Calculated properties

orthorhombic CsPbBr₃ (uniaxial strain ε = +2% along [100]) was studied in r2SCAN, where its directional harmonic mean hole mass ⟨1/m_h*⟩⁻¹ equals 1.592 m₀, its E(ε) − E(0) equals 0.493 meV per atom and its uniaxial stress (tension positive) equals 0.222 GPa. In the lab, unstrained CsPbBr3 (Pnma) shows a hole mass of 0.26 m_e (angle-resolved photoelectron spectroscopy).